r2SCAN meta-GGA run on Rb₂PdH₆ (Fm3̄m) finished: net magnetic moment μ = 0.00 μ_B/atom
r2SCAN+rVV10 run on Sr₄H₄I₃Br (P4mm) finished: ρ = 4.56 g cm⁻³, formation energy with respect to competing phases = 9 meV atom⁻¹, cohesive energy (E_coh) = 3.35 eV/atom
r2SCAN meta-GGA run on Th7Ni3 (P63mc) finished: net magnetic moment μ = 0.00 μ_B/atom
HSE06 hybrid DFT run on MnSiP (Cmce) finished: calculated band gap E_g = 0.67 eV
r2SCAN, quasi-harmonic to first order run on Nd₄TaNb₃O₁₆ (P2) finished: mean linear thermal expansion coefficient at 300 K from r2SCAN = 13.0 ppm/°C, r2SCAN average linear TEC in the range 300–1000 K = 14.1 ppm/°C, Grüneisen γ (300 K, r²SCAN) = 1.93, r2SCAN thermal pressure coefficient at 300 K = 4.57 MPa/K
r2SCAN+rVV10 run on Sn₂ClF₃ (P2₁3) finished: cell volume per atom = 19.1 Å^3/atom [experimental value: Sn2ClF3 (P212121): volume = 20.39 Å³/atom (diffraction)]
r2SCAN meta-GGA run on gamma-CuI (F-43m) finished: static dielectric constant κ = 7.1 [experimental value: static permittivity = 6.5]
HSE06+D3 run on SiSbH (Cmc2₁) finished: cell volume per atom = 19.1 Å^3/atom
r2SCAN meta-GGA run on WMoN₄ (P6̄m2), temperature: 300 finished: highest principal lattice thermal conductivity (LTC) at 300 K from an r2SCAN phonon BTE calculation = 146.33 W m⁻¹ K⁻¹, isotopically pure average lattice thermal conductivity at 300 K (r2SCAN, BTE) = 170.09 W m⁻¹ K⁻¹, relative weight of four-phonon processes in the scattering of heat-conducting phonons at 300 K (r2SCAN Boltzmann transport) = 1 %, κ-weighted median phonon MFP (r2SCAN, BTE, 300 K) = 202.9 nm
r2SCAN meta-GGA run on AgInGeS4 (I-4) (remark: without LO-TO splitting) finished: highest-frequency Γ mode without LO–TO splitting = 375 cm^-1
PET-MAD, in a cluster expansion on structures that the potential relaxed and DFT didn't run on LiPd (P-6m2) finished: order–disorder temperature T_OD from a cluster expansion (CE) of ML-potential energies = 1531 K, complete disordering temperature (MLIP-based cluster expansion) = 1593 K, proportion of antisites at 1000 K predicted by a cluster expansion of machine learning interatomic potential energies = 1.5 %, cluster-expansion ordering energy based on a machine-learned interatomic potential = 102 meV atom⁻¹
r2SCAN+U run on KNi₂CoO₆ (P3̄1m) finished: ρ = 4.02 g cm⁻³, formation energy with respect to competing phases = -35 meV atom⁻¹
r2SCAN meta-GGA run on Sr₂Ir₅B₄ (Fmmm) finished: lowest plasma energy ħω_p over all polarisations = 3.24 eV
DFT (PBEsol) run on LuPd₂Au (I4̄m2) finished: cell volume per atom = 16.9 Å^3/atom
HSE06 hybrid DFT run on Mg₃H₄F₂ (C2/m) finished: calculated minimum vertical gap between the valence and conduction bands = 6.19 eV, ρ = 1.40 g cm⁻³, formation energy with respect to competing phases = 49 meV atom⁻¹
Boltzmann equation in PET-MAD, on a structure that the potential relaxed and DFT didn't run on Na₃AgHf₂O₆ (C2/m), temperature: 300 finished: coherence fraction κ_C/κ_L at 300 K (MLIP, BTE) = 22 %, four-phonon scattering fraction for heat-carrying phonons at 300 K (BTE, MLIP) = 17 %, MLIP-BTE mean free path Λ_50 at 50% thermal conductivity accumulation at 300 K = 6.0 nm
r2SCAN+rVV10 run on Na₂BrCl₅ (R3̄m) finished: net magnetic moment μ = 0.00 μ_B/atom
r2SCAN meta-GGA run on NbBeZnB₂ (I4̄m2) finished: net magnetic moment μ = 0.00 μ_B/atom
r2SCAN meta-GGA run on YPbSn₂ (P4/mmm) finished: net magnetic moment μ = 0.00 μ_B/atom
r2SCAN+rVV10 run on Ge₂TeSe (P2₁/m) finished: net magnetic moment μ = 0.00 μ_B/atom
r2SCAN meta-GGA run on ScOF (P2₁/m) finished: cell volume per atom = 11.4 Å^3/atom [experimental value: ScOF (P21/c): volume = 11.46 Å³/atom (diffraction)]
r2SCAN+rVV10 run on Rb₂CO₃ (P2₁/c) finished: cell volume per atom = 17.2 Å^3/atom [experimental value: volume = 17.98 Å³/atom (diffraction)]
r2SCAN meta-GGA run on Li₂Ti₄N₅ (P3̄m1) finished: ΔH_f = -1.62 eV/atom
r2SCAN meta-GGA run on BaHg₂Tl₂ (I4/mmm) finished: cell volume per atom = 31.0 Å^3/atom [experimental value: BaHg2Tl2 (P42/mnm): volume = 29.02 Å³/atom (293 K, diffraction)]